Calculated properties

Compound & Symmetry & Case & experiment & Theory & Remark & Ionization potential [eV] \\
\hline
HfSeH2 & R-3m, No. 166 & two-dimensional crystal, 3 layers thick & - & rVV10 & - & 5.62 \\
K2PbSeTe (010) & P2_1/m, No. 11 & film thickness 13.5 Å & - & HSEsol & - & 4.33 \\
nickel(II) tungstate (110) & P2/c, No. 13 & film thickness 10.6 Å & - & LDA+U & not the ground state & 7.78 \\
CuGeNO (010) & Pmc2_1, No. 26 & film thickness 20.2 Å & - & SOGGA & - & 5.34 \\
BaCaCdPAs (100) & Cmc2_1, No. 36 & film thickness 8.7 Å & - & BEEF-vdW & - & 3.94 \\
Si2GeN4 & P21/m & (010) surface, 7.4 Å film & - & r2SCAN & - & 6.02 \\
Mg2SSe & Pmmn & (100) surface, 5.6 Å film & - & r2SCAN & - & 4.83 \\
NaLiZnO2 (100) & C2/m, No. 12 & film thickness 21.1 Å & - & r2SCAN & - & 4.16 \\
B5P2AsSb2 (11-20) & R3m, No. 160 & film thickness 3.4 Å & - & HSE06 & - & 5.88 \\
GaAl3BAs5 (010) & Imm2, No. 44 & film thickness 7.7 Å & - & rMS-RPBEl & - & 4.93 \\
lanthanum vanadate (100) & P4/nbm, No. 125 & film thickness 11.5 Å & - & r2SCAN+rVV10 & - & 7.25 \\
K2CdSbH (100) & P2_1/m, No. 11 & film thickness 14.1 Å & - & r2SCAN & - & 2.04 \\
hexagonal lanthanum(III) bromide (0001) & P6_3/m, No. 176 & film thickness 15.6 Å & - & sX-LDA & - & 7.35 \\
Ga2SiSe & I-42d & (110) surface, 6.0 Å film & - & LDA & - & 5.21 \\
Hf2Sn3Se10 & C2/m, No. 12 & two-dimensional crystal, 2 layers thick & - & HSE03 & - & 6.27 \\
SrOsO3 & C2/m & (001) surface, 8.2 Å film & - & HSE06 & - & 4.92 \\
ordered Ga2Se1.5Te1.5 (010) & Cm, No. 8 & film thickness 4.0 Å & - & WC & - & 5.23 \\
HfTi2SiO8 & Imm2 & (100) surface, 9.6 Å film & - & WC & - & 7.41 \\
Rb2TlBr3 (001) & Immm, No. 71 & film thickness 7.2 Å & - & HSE06 & - & 5.33 \\
RbAuC2 (110) & P4/mmm, No. 123 & film thickness 15.8 Å & - & HSE12+SOC & - & 5.40 \\
sodium gallate (110) & I-42d, No. 122 & film thickness 7.3 Å & - & r2SCAN & - & 5.96 \\
MgCd4O5 & I-4 & (100) surface, 3.9 Å film & - & HSE06 & - & 6.53 \\
RbHgBr3 (110) & C2/m, No. 12 & film thickness 8.3 Å & - & HSE06 & - & 7.47 \\
zirconium diselenide & P-6m2, No. 187 & two-dimensional crystal, 3 layers thick & ZrSe2 (P-3m1): ionisation energy 6.12 eV (single crystal, (001) face, photoemission) & HSE06+D3 & doubtful & 6.03 \\
scandium triiodide & R-3, No. 148 & two-dimensional crystal, 2 layers thick & - & LDA & - & 6.48 \\
VTeSe4 & C2/m, No. 12 & two-dimensional crystal, 1L & - & HSEsol & - & 5.81 \\
Ca3CrN3 (001) & Cmcm, No. 63 & film thickness 5.0 Å & - & LDA & - & 2.20 \\
beryllium nitride (10-10) & P6_3/mmc, No. 194 & film thickness 9.8 Å & - & BLYP & - & 4.78 \\
Li2MgTiO4 (100) & I-4m2, No. 119 & film thickness 4.0 Å & - & PBEsol & - & 5.76 \\
CaMg5As4 & P-3m1 & (11-20) surface, 8.6 Å film & - & rev-vdW-DF2 & - & 4.52 \\
GeTiTe3 & R-3, No. 148 & two-dimensional crystal, 1L & - & HSE06+D3(BJ) & doubtful & 5.39 \\
ScGaO3 & P63/mmc & (10-10) surface, 11.4 Å film & - & r2SCAN+rVV10 & - & 5.10 \\